## Ba2CaCu2HgO6 in P4/mmm, (001) surface, ending in Hg over O
DFT (r2SCAN) results
WF: 4.83 eV

## orthorhombic YPdGa in Pnma, (100) surface plane, terminated by Y over Ga
DFT (r2SCAN) results
WF: 2.77 eV

## tetragonal Y2MgCu2 in P4/mbm, (110) surface plane, terminated by Y over Cu
DFT (r2SCAN) results
WF: 3.18 eV

## monoclinic V12O29 in C2/m, (601) surface plane, terminated by O (out of VO) over a half-occupied layer of O, VO, 3 O (out of 7 O), V, a half-occupied layer of O, V (out of VO), V, O, VO, O, 2 O (out of VO3), 2 O, VO3 and VO
DFT (r2SCAN) results
WF: 6.49 eV

## hexagonal TbZnSn in P63/mmc, (0001) surface plane, terminated by a half-occupied layer of Tb over Sn
DFT (r2SCAN) results
WF: 2.20 eV

## tetragonal Ca5MgIn4 in P4/mmm, (001) surface plane, terminated by Mg over Ca
DFT (r2SCAN) results
WF: 3.36 eV

## hexagonal YMn6Ge6 in P6/mmm, (0001) surface plane, terminated by Ge over 3 Mn
DFT (r2SCAN) results
WF: 4.66 eV

## rhombohedral Ca2Pd3In in R-3m, (01-12) surface plane, terminated by a half-occupied layer of PdIn over Ca
DFT (r2SCAN) results
WF: 3.39 eV

## monoclinic Bi3Se2S2 in C2/m, (40-1) surface plane, terminated by Bi over S
r²SCAN+rVV10 results
WF: 4.23 eV

## Sr3InO in Pm-3m, (111) surface, ending in half a plane of O over Sr3In
r²SCAN+rVV10 results
WF: 3.30 eV

## beta-Mn3Al9Si, (10-11) surface plane, terminated by Si over Al
DFT (r2SCAN) results
WF: 4.64 eV

## tetragonal BaMgSi in P4/nmm, (001) surface plane, terminated by Ba over Si
DFT (r2SCAN) results
WF: 1.58 eV

## cubic Sr6Mg23 in Fm-3m, (100) surface plane, terminated by Sr4Mg3 over 4 Mg
DFT (r2SCAN) results
WF: 2.81 eV

## C40 HfSn2, (10-10) surface plane, terminated by 2 Sn over Sn
DFT (r2SCAN) results
WF: 4.24 eV

## hexagonal YIr6Ge3Si in P-6m2, (20-21) surface plane, terminated by IrSi over 3 Ir
DFT (r2SCAN) results
WF: 4.89 eV

## hexagonal Co12P7 in P-6, (0001) surface plane, terminated by Co6P3 over Co6P4
DFT (r2SCAN) results
WF: 4.85 eV

## marcasite-type cobalt diantimonide, (110) surface plane, terminated by Sb over Sb and 2 Co
DFT (r2SCAN) results
WF: 4.45 eV

## AlB2-type manganese diboride, (0001) surface plane, terminated by Mn over 2 B
DFT (r2SCAN) results
WF: 4.47 eV
experimental value: MnB2 (P6/mmm): work function = 4.14 eV (thermionic emission)

## trigonal ditantalum nitride (Ta2N) in P-31m, (0001) surface plane, terminated by a half-occupied layer of N over 3 Ta
DFT (r2SCAN) results
WF: 4.85 eV

## orthorhombic Cu2GeSeS2 in Imm2, (011) surface plane, terminated by a half-occupied layer of Cu over Se
DFT (r2SCAN) results
WF: 4.63 eV

## TlCrTe2 in P-3m1, (10-11) surface, ending in half a plane of Tl over Te
r²SCAN+rVV10 results
WF: 4.47 eV

## tetragonal indium monoselenide (InSe) in I4/mmm, (001) surface plane, terminated by In over Se
DFT (r2SCAN) results
WF: 4.23 eV
experimental value: InSe (R3m): work function = 4.5 eV ((001) face, XPS secondary-electron cutoff)

## tetragonal MgZr3N4 in I4/mmm, (101) surface plane, terminated by ZrN over ZrN and MgN
DFT (r2SCAN) results
WF: 2.23 eV

## YMgAu4 in C2/m, (001) surface, ending in half a plane of Mg over Au
DFT (r2SCAN) results
WF: 3.53 eV